Task: estimate the HSE06 result for Na$_2$CuBN$_2$ in P$\bar{3}$m1, #164.
Answer: V/N 16.5 Å³/atom

Task: estimate the r2SCAN result for SrCa3Pt in Cmmm.
Answer: E$_f$ -0.49 eV atom⁻¹

Q: What does r2SCAN give for HgZnF$_3$ in P$\bar{3}$1m, #162?
A: The E$_f$ is -2.06 eV atom⁻¹.

Q: What does r2SCAN+rVV10 give for Ca$_3$SbP in Pm$\bar{3}$m, #221?
A: The V/N is 30.7 Å³/atom.

When SrSiO3 (C2/c) is measured, the volume is 14.87 Å³/atom (293 K, diffraction).
Task: estimate the r2SCAN result for cubic perovskite SrSiO$_3$.
Answer: V/N 9.8 Å³/atom

Task: estimate the Boltzmann equation in r2SCAN result for Ho$_3$SbO$_3$ in C2/m, #12 (temperature: 300).
Answer: mean phonon thermal conductivity at 300 K calculated with the r2SCAN functional 2.27 W/(m·K), lattice thermal conductivity along the least conductive direction at 300 K (BTE, r2SCAN) 1.77 W/(m·K), ratio of largest to smallest principal lattice thermal conductivity at 300 K from the phonon Boltzmann equation at the r²SCAN level 1.75, mean relative phonon linewidth at 300 K (r2SCAN) 3.8 % and relative coherence contribution to the lattice thermal conductivity at 300 K (BTE, r2SCAN) 11 %

Task: estimate the r2SCAN result for K$_3$IF$_2$ in P$\bar{3}$m1, #164.
Answer: magnetic moment per atom 0.00 Bohr magnetons per atom

Q: What does r2SCAN give for Y$_4$Pt$_3$Si in Pmn2$_1$, #31?
A: The V/N is 22.3 Å³/atom.

Task: estimate the linear response in r2SCAN result for Hf$_2$CN in R$\bar{3}$m, #166.
Answer: electron-phonon coupling parameter λ$_{el}$-ph 0.46

Q: What does r2SCAN+rVV10 give for TaVO$_5$ in Cmcm, #63?
A: The E$_f$ is -2.70 eV atom⁻¹.

Task: estimate the a Pourbaix diagram (r2SCAN, with tabulated energies of ions and oxides) result for D022 NbPd3 in I4/mmm (pH: 7).
Answer: energy above the Pourbaix hull at pH = 7 and E = 0.6 V 1.06 eV atom⁻¹, dissolved plus gaseous atom fraction on an O- and H-free basis (pH = 7, E = 0.6 V) 0.0 % and volume of O-bearing solid corrosion products normalized to the volume of material consumed (pH 7, 0.6 V) 0.7

Q: What does r2SCAN give for Na7Pd3As in R3m (no spin)?
A: The calculated E$_{gap}$ is 0.00 eV.

Q: What does r2SCAN, from the optical spectrum give for Sr2Pd in Pnma?
A: The free-carrier plasma frequency ω$_p$ is 2.18 eV.

Q: What does r2SCAN give for V$_4$AlGeC$_2$ in P$\bar{3}$m1, #164?
A: The calculated E$_{gap}$ is 0.00 eV.

Task: estimate the r2SCAN+D4, averaged at 300 K result for 1T-HfSe2 in P-3m1.
Answer: avg. m$_h$* 0.40 m0

Q: What does Boltzmann equation in PET-MAD, on a structure that the potential relaxed and DFT didn't give for Rb$_2$NaMg$_3$Bi$_3$ in P$\bar{6}$, #174 (temperature: 300)?
A: The off-diagonal share of the lattice thermal conductivity at 300 K in an MLIP-based BTE calculation is 13 %, the relative contribution of four-phonon processes to the scattering of heat-carrying modes at 300 K, from the Boltzmann transport equation with a machine-learned potential is 8 %, the MFP below which phonons contribute 50% of κ$_{lat}$ at 300 K (ML potential, BTE) is 24.1 nm, the BTE-calculated a-axis lattice thermal conductivity κ$_L$ at T = 300 K using a machine learning potential (MLP) is 0.53 W/(m·K), the MLIP-based phonon thermal conductivity in the b direction at 300 K from Boltzmann transport theory is 0.53 W/(m·K) and the lattice contribution to the c-axis thermal conductivity at 300 K from Boltzmann transport theory with a machine learning potential (MLP) is 1.75 W/(m·K).